Crystal & Symmetry & Case & Theory & Remark & Result & observed \\
\hline
CaLaSn2 & Amm2 & - & PBEsol+SOC & - & energy below which phonons contribute half of the electrical resistivity at 77 K 11 meV & - \\
Ti₂S & Pnnm, No. 58 & - & DFT-PBEsol & - & superconducting energy gap 0.021 meV; London penetration depth λL 100 nm; SC coherence length (ξ) 1400 nm; electronic heat capacity coefficient renormalised by electron-phonon coupling 6.2 mJ/(K² mol of formula units); sum of the spin-up and spin-down DOS at the Fermi energy 0.65 per eV per atom; Drude plasma energy 2.2 eV & - \\
hexagonal YInO₃ & P6₃cm, No. 185 & - & DFT (r2SCAN) & - & centre wavenumber of the strongest Raman band 605 1/cm; percent of the area under the Raman spectrum due to the strongest band 40; scattering efficiency of the most intense Raman band 150 ×10⁻⁹ per cm per sr; summed Raman efficiency ΣS_i (all peaks) 380 ×10⁻⁹ per cm per sr; Tr(ε∞)/3 4.05 & - \\
InCr3S5 & C2/m & - & DFT (r2SCAN) & - & net magnetization 0.00 μ_B/atom & - \\
Cs₂NiP₂S₆ & P2₁/c, No. 14 & calculated at 300 K & r2SCAN+rVV10 & - & wavenumber below which vibrational modes carry 50% of the heat current 33 1/cm; wavenumber below which vibrational modes carry 90% of the heat current 134 1/cm & - \\
SrPtAs & P6₃/mmc, No. 194 & - & DFT (r2SCAN) & - & Tc assuming an effective Coulomb repulsion μ* of 0.10 5.2 K; Tc assuming an effective Coulomb repulsion μ* of 0.16 3.1 K & - \\
CuMgO₂ & I4₁/amd, No. 141 & - & DFT (r2SCAN) & without LO-TO splitting & highest-frequency Γ mode without LO–TO splitting 609 1/cm & - \\
Na₂Cu(NO₃)₄ & P2₁/c, No. 14 & - & DFT (r2SCAN) & - & single-axis rms displacement u_rms (Na, 298 K) 0.165 Å; single-axis rms displacement u_rms (Cu, 298 K) 0.131 Å; single-axis rms displacement u_rms (N, 298 K) 0.140 Å; single-axis rms displacement u_rms (O, 298 K) 0.172 Å & - \\
SrCu₂GeS₄ & P3₂21, No. 154 & - & hybrid DFT (HSE06) & - & clamped-ion dielectric permittivity ε(∞) 6.01; index of refraction 2.45; optical anisotropy Δn 0.001; sub-gap reflectivity R 0.177; electronic polarizability 24.7 Å³ per formula unit & - \\
Sr₂SiSe₂S₂ & P2₁/m, No. 11 & calculated at 300 K & r2SCAN+rVV10 & - & median free path of the heat carriers 11 nm; median group velocity vg of the heat carriers 2.1 km s⁻¹; median lifetime of heat-carrying phonons 4.9 ps & - \\
InO(OH) & Pmn2₁, No. 31 & - & DFT (r2SCAN) & - & average volume per atom 10.0 Å³ per atom & volume = 9.80 Å³/atom (diffraction) \\
Ca₃MoN₃ & Cmcm, No. 63 & - & DFT (r2SCAN) & may be too low, without LO-TO splitting & high-frequency edge of the phonon DOS 780 1/cm & - \\
In3GaN4 & Cm & holes & r2SCAN+SOC & The undoped crystal's own electrons and holes change the coefficient by 10 μV/K or more up to 10¹⁹ per cm³ at 600 K and up to 10²⁰ at 900 K, and the second set's often at heavier doping and lower temperature too. Those values, of which some even have their sign reversed, hang on the gap, and on giving electrons and holes the same relaxation time. r2SCAN usually makes a gap too narrow. HSE06 gives these bands a gap of 1.02 eV & Seebeck coefficient (1e+18 cm⁻³ doping, 900 K) -154 μV K⁻¹; Seebeck coefficient (1e+19 cm⁻³ doping, 900 K) 21 μV K⁻¹; Seebeck coefficient (1e+20 cm⁻³ doping, 900 K) 349 μV K⁻¹; Seebeck coefficient (1e+21 cm⁻³ doping, 900 K) 189 μV K⁻¹ & - \\
RuSbAs & Pmn2₁, No. 31 & calculated at 300 K & DFT (r2SCAN) & - & median free path of the heat carriers 56 nm; median group velocity vg of the heat carriers 2.5 km s⁻¹; median lifetime of heat-carrying phonons 22 ps & - \\
ZnAlAsS & R3m, No. 160 & Zn 2p3/2 core level & hybrid DFT (HSE06) & - & VBM-referenced binding energy (BE) 1018.75 eV & - \\
WMo3Te2Se6 & P3m1 & - & HSE06+SOC & - & intrinsic carrier concentration at 600 K 5.1e+16 cm^-3; intrinsic carrier concentration at 900 K 1.4e+18 cm^-3 & - \\
orthorhombic SrSnO₃ & Pnma, No. 62 & calculated at 300 K & DFT (r2SCAN) & - & 3rd-order/2nd-order force ratio in percent for thermal displacements with classical statistics 15; percentage contribution of four-phonon processes to the scattering of heat-carrying phonons 11; off-diagonal contribution to lattice thermal conductivity in percent 10 & - \\
kurgantaite SrCaB₅O₉Cl·H₂O & - & - & DFT (r2SCAN) & - & vibrational Helmholtz energy A_vib at 50 K 129 meV atom⁻¹; vibrational Helmholtz energy A_vib at 100 K 128 meV atom⁻¹; vibrational Helmholtz energy A_vib at 200 K 121 meV atom⁻¹; vibrational Helmholtz energy A_vib at 298 K 110 meV atom⁻¹; vibrational Helmholtz energy A_vib at 600 K 48 meV atom⁻¹; vibrational Helmholtz energy A_vib at 1000 K -81 meV atom⁻¹ & - \\
CrUO₄ & Pbcn, No. 60 & - & r2SCAN+U & - & centroid of the Cr-projected phonon DOS 318 1/cm; centroid of the U-projected phonon DOS 144 1/cm; centroid of the O-projected phonon DOS 412 1/cm & - \\
Y2Cu2In & P4/mbm & - & DFT (r2SCAN) & - & Δa/a (%) per 1% ΔV/V 0.29; percentage change in lattice constant c for a volume change of 1% 0.43 & - \\
AgMn₂InS₄ & I-42m, No. 121 & - & DFT (r2SCAN) & - & u_rms,∥c(S, 298 K) 0.120 Å; rms vibrational amplitude of sulfur in a direction perpendicular to c at 298 K 0.118 Å & - \\
Mg₁₄ZnMnO₁₆ & Pmmm, No. 47 & - & r2SCAN+U & - & average second-order on-site IFC of Mg atoms 184 N/m; average second-order on-site IFC of Zn atoms 162 N/m; average second-order on-site IFC of Mn atoms 196 N/m; average second-order on-site IFC of O atoms 191 N/m & - \\
In₂GeS₄ & Pnma, No. 62 & - & DFT (r2SCAN) & - & calculated bandgap 0.91 eV & - \\
Mg2NiTa2O8 & C2/c & - & r2SCAN+U & without LO-TO splitting & highest-frequency Γ mode without LO–TO splitting 865 1/cm & - \\